DFT results

CuGe6Te7 (P-1) | r2SCAN+rVV10 | net magnetic moment μ: 0.00 μ_B/atom
rhombohedral Sr6O5Cl2 (R-3m, rhombohedral) | r2SCAN+rVV10 | formation energy: -2.92 eV/atom
orthorhombic GeSeF2 (0 1 1) surface (Pna2_1, orthorhombic) | r2SCAN meta-GGA (remark: may be polar) | surface energy γ: 0.14 J m⁻²
Li2MoO4 (I-42d) | r2SCAN meta-GGA | formation energy: -2.31 eV/atom [measured: Li2MoO4 (R-3): formation enthalpy = -1520 kJ/mol (298.15 K, National Bureau of Standards evaluation of thermochemical measurements)]
Ba5Sc2NbO9Br2 (P4mm) | r2SCAN+rVV10 (remark: the magnetic order is undecided) | maximum local magnetic moment: 0.31 μB | μ_0M_s: 0.02 T | absolute spin polarisation at the Fermi level: 80 % | ferromagnetic stabilization energy relative to the lowest competing magnetic order: 0.0 meV per magnetic atom
stannite CuZn2GaSe4 | HSE06 hybrid DFT | formation energy: -0.75 eV/atom
GeSeS (C2/c) | r2SCAN+D4 | net magnetic moment μ: 0.00 μ_B/atom
trigonal Cr3Ta9S16 (01-13) surface (P-3m1, trigonal) | r2SCAN meta-GGA | surface energy γ: 1.12 J m⁻²
tetragonal TiV4RuAg2 (P4/nmm, tetragonal) | DFT (PBEsol) | net magnetic moment μ: 0.00 μ_B/atom
orthorhombic PdCu8Sn3 (Cmcm, orthorhombic) | r2SCAN meta-GGA | calculated E_gap: 0.00 eV
Y6RuTe2 (P-62m) | r2SCAN+rVV10 | formation energy: -0.83 eV/atom
geikielite (MgTiO3) (R-3) | r2SCANh | calculated E_gap: 5.02 eV [measured: band gap = 3.7 eV (298 K)]
defect chalcopyrite ZnIn2Te4 | HSE06 hybrid DFT | net magnetic moment μ: 0.00 μ_B/atom
tetragonal BiOSe (I4/mmm, tetragonal) | r2SCAN meta-GGA | electronic part of the relative permittivity at the r²SCAN level: 11.22
rhombohedral Pb2MgTeO6 (R3, rhombohedral) | r2SCAN meta-GGA | calculated E_gap: 3.19 eV
tetragonal V3F14 (0 0 1) surface (I4/m, tetragonal) | r2SCAN+rVV10 (remark: about 0.7 eV less on a face of like energy) | ionization potential (semilocal DFT): 9.02 eV | CBM depth below vacuum (semi-local functional): 7.64 eV
Be2SnSiAs4 (I-4) | r2SCAN meta-GGA | volumetric mass density: 4.68 g cm⁻³ | decomposition energy (negative if stable): 14 meV/atom | cohesive energy: 3.62 eV/atom
monoclinic Sr2CaMoO6 (P2_1/c, monoclinic) | r2SCAN meta-GGA | volumetric mass density: 4.90 g cm⁻³ | decomposition energy (negative if stable): -21 meV/atom | cohesive energy: 5.77 eV/atom
orthorhombic Cr2ZrO8 (Pmn2_1, orthorhombic) | r2SCAN meta-GGA | V/N: 17.3 Å^3/atom
Cd30SnSe21S11 (Cm), interstitial Ag | r2SCAN+rVV10 | ΔV_rel(Ag_i): 31.1 Å^3
rhombohedral RbCrO2 (R-3m, rhombohedral) | HSE06 hybrid DFT | calculated E_gap: 4.18 eV
hexagonal LiFeO2 (10-10) surface (P6_3mc, hexagonal) | r2SCAN meta-GGA | surface energy γ: 1.00 J m⁻²
monoclinic Zr2O(AsO4)2 (C2/m, monoclinic) | r2SCAN meta-GGA | electronic part of the relative permittivity at the r²SCAN level: 3.52
Pt2ZnAl (P4/mmm) | r2SCAN meta-GGA | bulk modulus B0: 205 GPa
monoclinic CaNi5Pt42 (C2/m, monoclinic) | r2SCAN meta-GGA | volumetric mass density: 19.56 g cm⁻³ | decomposition energy (negative if stable): 27 meV/atom | cohesive energy: 5.59 eV/atom | density of states at the Fermi energy: 1.18 per eV per atom
monoclinic Li5TaO5 (C2/m, monoclinic), neutral oxygen vacancy defect, O-rich growth conditions | r2SCAN meta-GGA | formation enthalpy: 6.60 eV
Ca2Si (P63/mmc) | HSE06+D3 | formation energy: 0.01 eV/atom [measured: Ca2Si (Pnma): formation enthalpy = -168 kJ/mol (powder, 298 K, Knudsen effusion mass spectrometry and microbalance)]
NASICON-type NaZr2(AsO4)3 | r2SCAN meta-GGA | formation energy: -2.27 eV/atom
TaCoGe (Pnma) | r2SCAN meta-GGA | volumetric mass density: 12.56 g cm⁻³ | decomposition energy (negative if stable): 111 meV/atom | cohesive energy: 5.88 eV/atom | density of states at the Fermi energy: 0.22 per eV per atom
Zr5Mo11TcSbO48 (Cm) | r2SCAN+rVV10 | shear modulus: 20 GPa | elastic modulus: 50 GPa
H2Si2O3 (R-3) | r2SCAN+D4 | formation energy: -1.93 eV/atom
orthorhombic K2Ba4SbAsO2 (Cmcm, orthorhombic) | r2SCAN+rVV10 | V/N: 29.2 Å^3/atom